As measured, C4H6N4O3S2 (P-1) has a volume of 10.81 Å³/atom (100 K, diffraction). C4H6N4O3S2 (space group P-1) was studied in r2SCAN+D4, where its mean atomic volume equals 10.5 Å³/atom.
Within PET-OMat-S (machine-learned potential), HfCo2Al5 (space group #139) is found to have a mean atomic volume of 14.4 Å³/atom.
Within DFT-PBEsol, Pd9NiAg2 (space group #123) (-1% equibiaxial strain in (001)) is found to have a mean atomic volume of 14.5 Å³/atom.
Sr8Ir4CoPd3 (space group #160) was studied in DFT-r2SCAN, where its mean atomic volume equals 33.1 Å³/atom.
Pt2Ge3Se5 (space group R-3m) was studied in DFT-r2SCAN, where its mean atomic volume equals 19.9 Å³/atom.
GeV5C5Sn (space group #25) was studied in DFT-PBEsol, where its mean atomic volume equals 13.4 Å³/atom.
Within DFT-r2SCAN, Y2Re2CSi2 (space group #12) is found to have a mean atomic volume of 17.1 Å³/atom.
Nb11W (space group Cmmm) was studied in PET-OMat-S (machine-learned potential), where its mean atomic volume equals 18.1 Å³/atom.
Within DFT-PBEsol, PtCo2CuRuAl5 (space group #8) (uniaxial strain ε = +3% along [010]) is found to have a mean atomic volume of 14.0 Å³/atom.
Experiment gives unstrained BiOBr (P4/nmm) a volume of 20.64 Å³/atom (diffraction). Within rev-vdW-DF2, PbFCl-type BiOBr (-3% equibiaxial strain in (001)) is found to have a mean atomic volume of 20.9 Å³/atom.
Cd5MgSe4Te2 (space group #156) was studied in DFT-HSE06, where its mean atomic volume equals 30.6 Å³/atom.
V2Mn (space group #164) was studied in PET-OMat-S (machine-learned potential), where its mean atomic volume equals 12.3 Å³/atom.